First-principles data

formula  space group  system  method  remark  result  experiment
Mn3PdN antiperovskite  -  -  PBE  not the ground state  volume 12.1 Å³ per atom  volume = 12.60 Å³/atom (diffraction)
CoAu2Cu  C2/m  -  revPBE  -  N(E) within ~0.2 eV of E_F 0.920 states/eV per atom; avg. Fermi velocity v_F 2.870 10⁵ m/s; electron spin polarization in an energy window around E_F -69.53 %; maximum atom-resolved spin moment 1.719 μB  -
ZrCoBi  F-43m  +0.75% uniaxial strain along [110]  GW (G0W0 from PBE)  -  computed lowest direct band-gap energy E_dir 1.791 eV  -
SnSiC2  P-4m2  -1.6% uniaxial strain along [100]  r²SCAN  -  computed bandgap energy 1.25 eV  -
In3GaP2As2  Cm  +1.5% biaxial strain in the (001) plane  PBEsol  doubtful: the gap is so narrow that the bands may be crossed or inverted  computed lowest direct band-gap energy E_dir 0.070 eV  -
Ga2SiO5  Pnnm  +1% biaxial strain in the (010) plane  PBE  -  E_strain 1.584 meV atom⁻¹; average in-plane stress (σ_xx + σ_yy)/2 (tensile > 0) 2.238 GPa  -
ordered Sn0.25Ge0.75  P63mc  -  MACE-MPA-0 (machine-learned potential)  without LO-TO splitting  highest Γ-point phonon frequency 239 cm⁻¹  -
rutile MgF2  -  -3% uniaxial strain along [100]  HSE06@PBE  -  computed lowest direct band-gap energy E_dir 9.391 eV  unstrained MgF2 (P42/mnm): band gap = 12.0 eV
rock-salt RbH  Fm-3m  -  r²SCAN  -  volume 27.1 Å³ per atom  volume = 27.50 Å³/atom (diffraction)
ordered Ba0.5Sr0.5TiO3  Fm-3m  +0.75% biaxial strain in the (001) plane  PBE  -  volume 12.8 Å³ per atom  -
ordered Hg0.75Zn0.25Se0.5Te0.25S0.25  Pm  -2% biaxial strain in the (001) plane  Stillinger-Weber (force field)  -  volume 26.5 Å³ per atom  -
ordered MoS1.5Se0.5  Pmm2  -  MACE-MPA-0+D3(BJ) (machine-learned potential)  -  formation energy -0.92 eV/atom  -
2H-CuGaO2  P63/mmc  -  LDA  -  computed lowest direct band-gap energy E_dir 1.653 eV  CuGaO2 (Pna21): band gap = 1.47 eV (powder, diffuse reflectance absorption edge)
Ti3IrSi4  Pm  +1.6% biaxial strain in the (001) plane, other dimensions held  PET-OMat-S (machine-learned potential)  -  E_strain 8.198 meV atom⁻¹; average in-plane stress (σ_xx + σ_yy)/2 (tensile > 0) 5.443 GPa  -
Ga2AlN3  P3m1  +0.8% biaxial strain in the (10-10) plane  HSE06@PBE  -  computed bandgap energy 3.54 eV  Ga2AlN3 (alloy, P63mc): band gap = 4.09 eV (film, photoluminescence peak)
Pb3S2Se  I4/mmm  +1.6% biaxial strain in the (001) plane  PBE  -  a-axis lattice constant 4.370 Å; lattice constant c 18.16 Å; density 7.324 g cm⁻³; mean nearest-neighbour distance 2.992 Å; min. Se–1NN distance 3.090 Å; d_max from Se to its first coordination shell 3.090 Å  -